intermetallic W2CuAl5 [#123] by the Boltzmann equation for a metal (on r2SCAN's electron-phonon coupling, with PBEsol's spin-orbit correction) -> electronic mean free path ℓ at T = 300 K from r²SCAN, with any spin–orbit coupling correction included 33.0 nm, intrinsic (phonon-limited) resistivity ρ_e-ph at T = 300 K (r²SCAN plus SOC correction, if any) 22.50 uOhm cm, ρ(300 K) for 8 nm × 8 nm wire (r2SCAN, SOC-corrected where applicable) 40.1 uOhm cm, electron Drude lifetime τ_D at T = 300 K from r2SCAN, with spin–orbit correction if any 57.9 fs, ρ_max/ρ_min over directions (r2SCAN, SOC-corrected where applicable) 2.37, phonon-limited resistivity at 300 K along the most conductive direction (r2SCAN, with any spin-orbit correction) 13.82 uOhm cm
Hf6ON [#148] by r2SCAN+rVV10 -> formation energy -1.29 eV atom⁻¹
rock-salt HfN [#225] by r2SCAN, harmonic -> softest optical mode frequency at the Γ point (r2SCAN, negative for an unstable mode) 492 cm^-1, highest Γ-point phonon frequency without LO-TO splitting (r2SCAN) 492 cm^-1, lowest cell-doubling phonon frequency (r2SCAN, negative if imaginary) 118 cm^-1, largest imaginary phonon frequency (r2SCAN, given as negative, 0 if none) 0 cm^-1, maximum phonon frequency (r2SCAN) 535 cm^-1, mode-averaged phonon frequency ω_avg from the r2SCAN meta-GGA 313 cm^-1
palladium tin germanide (Pd8Sn2Ge) [#123], (102) face by r²SCAN -> surface energy σ 1.45 J m⁻²
V4FeGa [C2/m] by r²SCAN -> calculated density 6.82 g/cc, formation energy with respect to competing phases 108 meV per atom, crystal binding energy relative to isolated atoms 4.48 eV atom⁻¹, DOS(E_F) 0.57 per eV per atom
barium zirconium nitride (BaZrN2) [#129] by HSE06 -> computed band gap 2.01 eV; vs experiment: band gap = 1.97 eV (polycrystal, optical absorption edge)
Al2CTe [I-42d] by r²SCAN -> incompressibility 96 GPa
lanthanum manganese indium oxide (LaMnInO5) [#55] by r2SCAN+U (remark: without scattering by spins) -> r2SCAN+U phonon thermal conductivity in the a direction at 300 K from Boltzmann transport theory 6.87 W m⁻¹ K⁻¹, b-axis κ_L at 300 K from the phonon BTE with r2SCAN+U 7.74 W m⁻¹ K⁻¹, lattice thermal conductivity along the c axis at 300 K (BTE, r2SCAN+U) 10.47 W m⁻¹ K⁻¹, maximum directional κ_L at 300 K from the r2SCAN+U phonon Boltzmann transport equation 10.47 W m⁻¹ K⁻¹, average κ_L at 300 K without isotope scattering (r2SCAN+U, phonon BTE) 8.39 W m⁻¹ K⁻¹
ZrTi2Ge [I-4] by r²SCAN -> formation energy -0.49 eV atom⁻¹
holmium nickel boride (Ho2Ni5B4) [#12] by r²SCAN -> rigidity modulus 83 GPa, E-modulus 214 GPa
intermetallic Ti3Sn [#223], (310) face by r²SCAN -> surface energy σ 1.78 J m⁻²
FeB-type MnB [#62] by r2SCAN, from the Fermi surface -> mean intraband plasma frequency 2.77 eV
scandium chromium carbide (ScCrC2) [#194] by r²SCAN -> CIELAB chroma 10, CIE L* 71, CIELAB a* 10, color coordinate b* 4, lowest plasma energy E_p over electric-field directions 2.76 eV, principal plasma energy ratio ħω_p,mid/ħω_p,max 0.65
potassium lead sulfide (KPb4S5) [#12] by r2SCAN+rVV10 -> volume per atom 26.1 Å3/atom
CuSn2Te3 [R3m], no spin by r2SCAN+rVV10 -> calculated density 6.49 g/cc, crystal binding energy relative to isolated atoms 3.29 eV atom⁻¹, DOS(E_F) 0.454 per eV per atom
intermetallic Ca3Ag6Sn5 [#71] by Eliashberg theory (on r2SCAN's linear response, with PBEsol's spin-orbit correction) -> Sommerfeld coefficient γ (r2SCAN, SOC-corrected where applicable) 20.16 mJ/(mol K²), anisotropic Migdal–Eliashberg critical temperature T_c (r²SCAN, SOC-corrected where applicable) 0.8 K, λ_ep (r2SCAN, with any SOC correction) 0.52, isotropic Eliashberg T_c (r2SCAN, SOC-corrected where applicable) 0.7 K, clean-limit λ_L (r2SCAN, SOC-corrected where applicable) 60 nm, r2SCAN superconducting coherence length in the clean limit, including any spin-orbit correction 737 nm
potassium cobalt oxide (KCoO2) [#194] by r2SCAN+U -> volume per atom 11.0 Å3/atom; vs experiment: KCoO2 (P4/nmm): volume = 14.36 Å³/atom (diffraction)
SnBeAsP [#9] by r²SCAN -> r2SCAN λ_ep at a hole doping of 0.05 h⁺/atom 0.279, logarithmic average phonon frequency ω_log at 0.05 holes per atom in r2SCAN 28.2 meV, superconducting T_c from an anisotropic r2SCAN calculation at a hole concentration of 0.05 per atom 0.0 K, superconducting critical temperature T_c at a hole concentration of 0.05 per atom in r2SCAN 0.0 K
cadmium selenide (CdSe) [#154] by vdW-DF-cx -> formation energy -0.49 eV atom⁻¹; vs experiment: CdSe (α, P63mc): formation enthalpy = -141.9 kJ/mol (298.15 K, from vapour pressure at 813-1013 K, Knudsen effusion)
scandium aluminum titanium nitride (Sc2AlTi2N3) [#194] by r²SCAN -> calculated density 4.29 g/cc, formation energy with respect to competing phases 45 meV per atom, crystal binding energy relative to isolated atoms 6.11 eV atom⁻¹, DOS(E_F) 0.47 per eV per atom
Ca2Ba2Sb2S [#139] by HSE06 -> volume per atom 35.4 Å3/atom
TaMnCo4 [F-43m], (210) surface by r²SCAN -> workfunction 4.20 eV
enargite-type Cu3PS4 by r²SCAN -> calculated density 4.24 g/cc, formation energy with respect to competing phases -64 meV per atom, crystal binding energy relative to isolated atoms 3.73 eV atom⁻¹
TlGdW2O8 [C2/c] by r2SCAN+U, with HSE06's ε∞ -> max. Gamma-point phonon frequency (incl. LO/TO splitting) 933 cm^-1
double perovskite TiMgLa2O6 by r2SCAN+U -> volume per atom 12.2 Å3/atom; vs experiment: volume = 12.10 Å³/atom (diffraction)
calcium titanium oxide (Ca2Ti3O8) [#12] by HSE06 -> computed band gap 4.48 eV
yttrium silver telluride (YAgTe2) [#113] by Boltzmann equation in r2SCAN -> relative coherence contribution to the lattice thermal conductivity at 300 K (BTE, r2SCAN) 17.05 %, max/min LTC anisotropy at 300 K (DFT-r2SCAN + BTE) 1.02, worst-direction phonon thermal conductivity k_ph at 300 K (Boltzmann transport, r2SCAN) 0.99 W m⁻¹ K⁻¹, mean fractional phonon linewidth ⟨Γ/ω⟩ at T = 300 K from r²SCAN 5.6 %, r2SCAN BTE lattice thermal conductivity at 300 K, averaged over x, y and z 0.99 W m⁻¹ K⁻¹
monoclinic W2GdKO8 by r2SCAN+U -> rigidity modulus 45 GPa, E-modulus 117 GPa
LaAg2Sb2 [P4/nmm], (111) surface by r2SCAN+rVV10 -> surface energy σ 0.63 J m⁻²
calcium tantalum oxide (Ca5Ta4O15) [#165] by r2SCANh -> formation energy -3.28 eV atom⁻¹
Zn [Fm-3m], (111) surface by r²SCAN -> surface energy σ 0.49 J m⁻²; vs experiment: Zn (P63/mmc): mean surface energy = 0.83 J/m² (solid at melting point)
L12 Rh3Ta [#221] by r²SCAN -> rigidity modulus 165 GPa, E-modulus 416 GPa